DFT (r2SCAN) run on ordered Hf0.5Ti0.5O2 (space group P-42_1m), under biaxial strain of +2.4% in the (001) plane finished: theoretical band gap = 2.77 eV [experimental value: Hf0.5Ti0.5O2 (orthorhombic, Pbcn): optical gap = 3.42 eV (nanostructure, nanocrystalline sputtered film, allowed indirect transition, optical transmission)]
DFT (PBE) run on ordered Sc0.5In0.5N (space group C2/m) finished: theoretical band gap = 1.72 eV
DFT (r2SCAN) run on In2AlP3 (space group P3m1) finished: theoretical band gap = 1.75 eV
DFT (PBE) run on Co6Zn2BN (space group P4/mmm) finished: theoretical band gap = 0.00 eV
BLYP run on Li2AgF3 (space group C2/m) (remark: doubtful: it relaxed to a cell whose proportions differ from the given one's by over 8%) finished: theoretical band gap = 2.13 eV
PBE0 run on HfSeTe (space group P2/m) finished: theoretical band gap = 0.00 eV
DFT (r2SCAN) run on Ag3CuIn4 (space group Pmm2), under biaxial strain of -0.75% in the (001) plane finished: theoretical band gap = 0.00 eV
hybrid DFT (HSE06) run on InVP2I2 (space group Pm) finished: theoretical band gap = 0.31 eV
HSE06@PBE run on CuAu-ordered Ga0.5Al0.5N (space group P-4m2) finished: theoretical band gap = 4.37 eV
GW (G₀W₀@PBEsol) run on ordered LiCl0.5Br0.5 (space group P3m1), (0001) plane strained biaxially by +2%, remaining dimensions unchanged finished: theoretical band gap = 7.69 eV
HSE06@PBE run on KSbS2 (space group C2/c), applied [001]–[010] shear of +1.12% finished: theoretical band gap = 2.27 eV [experimental value: unstrained KSbS2 (C2/c): band gap = 1.67 eV (polycrystal, 300 K, database entry flagged as not calculated)]
DFT (PBE) run on FeCo9 (space group P-6m2), pressurized to 4.5 GPa finished: theoretical band gap = 0.00 eV
r2SCAN0 run on Hf3SnO8 (space group P-4m2) finished: theoretical band gap = 5.27 eV
DFT-LDA run on rock salt cadmium selenide finished: theoretical band gap = 0.00 eV [experimental value: CdSe (hexagonal, P63mc): band gap = 1.74 eV]
RPBE run on Pb2FeNbO6 (space group Pmm2), ferromagnetically ordered finished: theoretical band gap = 0.00 eV [experimental value: PbFe0.5Nb0.5O3 (perovskite, Cm): band gap = 2.55 eV (powder, UV-Vis spectroscopy)]
DFT (r2SCAN) run on SiO2 (space group I4/mmm) finished: theoretical band gap = 5.94 eV [experimental value: SiO2 (hexagonal, P3121): band gap = 8.9 eV (direct)]
HSE03 run on tetragonal BaTiO3 (space group P4mm), -3.6% biaxial strain in the (001) plane, other dimensions held finished: theoretical band gap = 3.11 eV [experimental value: BaTiO3 (P4mm): band gap = 3.3 eV (n-type)]
DFT (PBE) run on Na2InCrO4 (space group C2/m), under biaxial strain of -0.75% in the (001) plane finished: theoretical band gap = 1.22 eV
GW (G₀W₀@PBE) run on WSTe (space group R3m) finished: theoretical band gap = 0.76 eV
LDA (VWN) run on 1T-hafnium diselenide, under biaxial strain of +1.6% in the (0001) plane finished: theoretical band gap = 0.21 eV [experimental value: unstrained HfSe2 (1T octahedral layered, P-3m1): band gap = 1.13 eV]
HSE06@PBE run on ZrHfO4 (space group Cmmm) finished: theoretical band gap = 5.54 eV
RPBE run on LaYAl2O6 (space group I-42m), uniaxial ε_[001] = +1%, ε⊥ = 0 finished: theoretical band gap = 3.70 eV
DFT (PBEsol) run on ordered Si0.5Ge0.5 (space group Imm2), (100) plane strained biaxially by -2.25%, remaining dimensions unchanged finished: theoretical band gap = 0.18 eV [experimental value: Si0.5Ge0.5 (alloy, amorphous): optical gap = 1.43 eV (film, hydrogenated a-Si,Ge:H, about 50 at.% Ge, magnetron sputtered, Tauc plot)]
DFT (PBE) run on YAu2P2 (space group I4/mmm) finished: theoretical band gap = 0.00 eV